Q: What does DFT-PBEsol give for F6MgV in C2/m (C2/m configuration, 100% heteroatomic pairs)?
A: The V/N is 13.7 Å^3/atom.

Task: estimate the DFT-PBEsol result for CuGaTe2 in P-4m2.
Answer: reflectance (589 nm) 33.16 %, refractive index at 589 nm 3.431, extinction coefficient k at 589 nm 0.948, refractive index at 193 nm 1.427 and extinction coefficient k at 193 nm 2.403
Experimentally, CuGaTe2 (I-42d) has a refractive index of 2.83 (at 2480 nm).

Q: What does DFT-r2SCAN give for Al2Se3 in Pna2_1 (+1.6% uniaxial deformation along [100])?
A: The distance from Se to its farthest first-shell neighbor is 3.242 Å and the mean ε_trans is -0.335 %.

Q: What does DFT-r2SCAN give for PdPtRhZr in Pmmm?
A: The V/N is 15.8 Å^3/atom.

Task: estimate the DFT (LDA) result for Al5CuIrTa in P3m1 (remark: doubtful: it includes the strain energy of another functional's geometry).
Answer: E_f -0.31 eV atom⁻¹

Task: estimate the EAM (force field) result for CoNiAgCu in Pmm2 (+1% uniaxial strain along [001]).
Answer: V/N 13.1 Å^3/atom

Task: estimate the DFT-r2SCAN result for hexagonal O3Pu2 (+3.6% [11-20] uniaxial strain, lateral dimensions fixed).
Answer: magnetic moment per atom 2.00 μB/atom

Q: What does MACE-MPA-0 (machine-learned potential) give for NiPd2Si4 in C2/m (-0.8% uniaxial deformation along [100])?
A: The V/N is 14.9 Å^3/atom.

Q: What does DFT-r2SCAN give for Al2Cd2F2GeO8Si in C2 (-2.4% [010] uniaxial strain, lateral dimensions fixed)?
A: The E(ε) − E(0) is 6.514 meV per atom and the uniaxial stress (tension positive) is -8.114 GPa.

Task: estimate the DFT-PBEsol result for Fe2Ge2Y in I4/mmm.
Answer: theoretical E_gap 0.00 eV
As measured, Fe2Ge2Y (I4/mmm) has a band gap of 0 eV (ThCr2Si2 type, a metal, no gap).

Q: What does r2SCAN+rVV10 give for CoAuAgIn in I-4m2 (at 1.5 GPa) (remark: doubtful)?
A: The density of states N(E) averaged over approximately EF ± 0.4 eV is 0.373 states/eV per atom and the largest atomic spin magnetic moment is 1.905 μ_B.

Task: estimate the HSE06+D3 result for C14H8Se2 in Pbca (pressurized to 4 GPa).
Answer: distance from Se to its farthest first-shell neighbor 1.870 Å and change in cell volume -19.46 %

Q: What does DFT-HSE06 give for Cd6S5Te in R3?
A: The V/N is 27.0 Å^3/atom.

Q: What does PET-MAD-S 1.6 (machine-learned potential) give for K2Te5 in C2/m?
A: The lowest optical-branch frequency at the BZ center (negative for an imaginary mode) is 47.86 cm-1.

Task: estimate the PET-MAD-S 1.6 (machine-learned potential) result for Al2As3In4Sb3 in P-4m2.
Answer: E_f -0.31 eV atom⁻¹

Task: estimate the rev-vdW-DF2 result for NbS3Se5W3 in P3m1 (pressurized to 1 GPa).
Answer: density of states N(E) averaged over approximately EF ± 0.4 eV 0.248 states/eV per atom

Q: What does DFT (LDA) give for Ba2IrO4 in I4/mmm (at the lattice parameters of Sr2IrO4)?
A: The density of states N(E) averaged over approximately EF ± 0.2 eV is 0.425 states/eV per atom.

Q: What does DFT-r2SCAN give for Ga2Ni3Sc in P6_3/mmc?
A: The lattice parameter a is 4.048 Å, the unit-cell parameter c is 11.33 Å, the crystal density is 7.447 g cm⁻³, the mean nearest-neighbour distance is 2.465 Å, the shortest Sc–neighbor distance in the first coordination shell is 2.708 Å and the distance from Sc to its farthest first-shell neighbor is 2.986 Å.

Q: What does MS-B86bl give for IrNb5 in Cmmm?
A: The density of states N(E) averaged over approximately EF ± 0.2 eV is 0.576 states/eV per atom.

Q: What does DFT-PBEsol give for Mg3CdF8 in Cmmm (+3% biaxial strain in the (100) plane, other dimensions held)?
A: The mean nearest-neighbour distance is 2.045 Å, the shortest Mg–neighbor distance in the first coordination shell is 1.990 Å and the distance from Mg to its farthest first-shell neighbor is 2.128 Å.

Task: estimate the DFT-PBEsol result for La3PdNi2 in P4/mmm.
Answer: V/N 21.9 Å^3/atom

Q: What does DFT (LDA) give for Al2BiSb in P-4m2?
A: The K0 is 51 GPa.

Q: What does MACE-MPA-0 (machine-learned potential) give for AlGaInN3 in I2_12_12_1 (remark: doubtful: a label or description may not fit the structure that was computed)?
A: The E_f is -0.61 eV atom⁻¹.

Q: What does HSEsol give for Pd2Pb in P63/mmc?
A: The density of states N(E) averaged over approximately EF ± 0.2 eV is 0.367 states/eV per atom.

Q: What does HSE06+D3 give for C10H10O4S2 in P-1 (pressurized to 6 GPa)?
A: The lattice parameter a is 4.963 Å, the b-axis lattice constant is 6.447 Å, the unit-cell parameter c is 6.908 Å, the crystal density is 2.041 g cm⁻³, the mean nearest-neighbour distance is 1.170 Å and the shortest H–neighbor distance in the first coordination shell is 1.025 Å.
Experimentally, C10H10O4S2 (P-1) has a = 5.563, b = 6.931, c = 7.617 Å (single crystal, 296 K, single-crystal X-ray diffraction, on the paper's own axes).

Q: What does RS-DDH give for AgCl6FrKLu in F-43m?
A: The photon energy at which the absorption coefficient reaches 10 μm⁻¹ is 7.207 eV, the reflectance (589 nm) is 6.357 %, the refractive index at 589 nm is 1.674, the extinction coefficient k at 589 nm is 0.000, the refractive index at 193 nm is 1.931 and the extinction coefficient k at 193 nm is 0.000.

Q: What does PET-OMAD-S (machine-learned potential) give for CMoSi2WY2 in Cm (-2% uniaxial deformation along [001])?
A: The V/N is 17.0 Å^3/atom.

Task: estimate the DFT-PBEsol result for CoFeNi6 in Cmcm ((010) in-plane biaxial strain of +1%, no out-of-plane cell relaxation).
Answer: density of states N(E) averaged over approximately EF ± 0.4 eV 1.114 states/eV per atom, spin polarization P close to the Fermi level -66.38 %, largest atomic spin magnetic moment 2.853 μ_B, E(ε) − E(0) 3.061 meV per atom and avg. in-plane stress (+ = tension) 4.594 GPa

Q: What does DFT-PBEsol give for InSb2Zn2 in I4/mmm ((110) in-plane biaxial strain of -2.4%)?
A: The density of states N(E) averaged over approximately EF ± 0.2 eV is 0.368 states/eV per atom, the E(ε) − E(0) is 4.267 meV per atom and the avg. in-plane stress (+ = tension) is -1.237 GPa.

Task: estimate the DFT-r2SCAN result for Ge4SeTe3 in Cm ((001) in-plane biaxial strain of -3.6%, no out-of-plane cell relaxation).
Answer: E(ε) − E(0) 19.77 meV per atom and avg. in-plane stress (+ = tension) -3.450 GPa

Task: estimate the DFT (LDA) result for Mg3Zn4Te7 in Cm (on the lattice of Cd3Zn4Te7).
Answer: theoretical direct gap Eg,dir 1.465 eV

Q: What does r2SCAN+rVV10 give for 2H-MoTe2 in P6_3/mmc?
A: The V/N is 25.8 Å^3/atom.
Experiment gives it a volume of 24.96 Å³/atom (diffraction).